When RuSi (P213) is measured, the band gap is 0.26 eV (electrical transport). With GGA-PBE, we obtain for FeSi-type RuSi a calculated band-gap energy of 0.23 eV.
When unstrained CsCl (Pm-3m) is measured, the band gap is 8.1 eV. Calculations on alpha-CsCl (+0.75% biaxial strain parallel to (001)) with GGA-PBEsol yield a calculated band-gap energy of 5.14 eV.
Calculations on TiO (space group P6_3/mmc, no. 194) with LDA (VWN) yield a calculated band-gap energy of 0.00 eV.
Calculations on Cu3Co3V2 (space group C2/m, no. 12) (uniaxial strain ε = -4.5% along [001]) with GGA-PBEsol yield a calculated band-gap energy of 0.00 eV.
Calculations on B2NP (space group R3m) (+3% biaxial strain in the (0001) plane, other dimensions held) with HSE06@PBE yield a calculated band-gap energy of 1.54 eV.
In the lab, unstrained Cs2SnCl6 (Fm-3m) shows an optical gap of 4.53 eV (powder, diffuse reflectance). Calculations on vacancy-ordered double perovskite Cs2SnCl6 (space group Fm-3m) (-2% biaxial strain in the (001) plane) with GGA-PBE yield a calculated band-gap energy of 2.31 eV.
With HSE, we obtain for a free-standing 2D crystal of CdI2 a calculated band-gap energy of 3.52 eV.
With GGA-PBEsol, we obtain for TiSiO4 (space group F222, no. 22) a calculated band-gap energy of 3.72 eV.
Calculations on Al2NP (space group R3m, no. 160) (uniaxial strain ε = +0.5% along [1-100]) with LDA (VWN) yield a calculated band-gap energy of 0.00 eV.
With PBE+D3(BJ), we obtain for PbMgO2 (space group P4mm, no. 99) a calculated band-gap energy of 1.66 eV.
With GGA-PBE, we obtain for InAuSTe (space group R3m, no. 160) (under an applied pressure of 4.5 GPa) a calculated band-gap energy of 0.00 eV.
Calculations on dolomite-type CaB2SnO6 with HSE06@PBE yield a calculated band-gap energy of 5.46 eV.